Task: estimate the LAK result for tetragonal AlAu2InY [No. 129] (remark: doubtful).
Answer: mean density of states in a window of roughly ±0.2 eV centred on EF 0.385 states/eV per atom

Q: What does PBEsol give for rhombohedral FeLaO6Ru2 [No. 146] (+2.4% biaxial strain parallel to (0001), zero out-of-plane strain) (remark: doubtful: the cell isn't fully relaxed)?
A: The magnetic moment per atom is 0.30 μB/atom.

Task: estimate the HSE06 result for rhombohedral Cu7Nb6 [No. 166] (in the Nb6Pt7 lattice).
Answer: mean density of states in a window of roughly ±0.4 eV centred on EF 0.627 states/eV per atom, spin polarization ratio near the Fermi energy -10.96 % and largest on-site spin moment 1.235 Bohr magnetons

Q: What does PBEsol give for tetragonal AgC2Cs [No. 131]?
A: The cell length a is 5.235 Å, the unit cell dimension c is 8.501 Å, the volumetric mass density is 3.774 g/cm³ and the mean NN distance is 1.980 Å.
Measurements on it find a = 5.247 Å.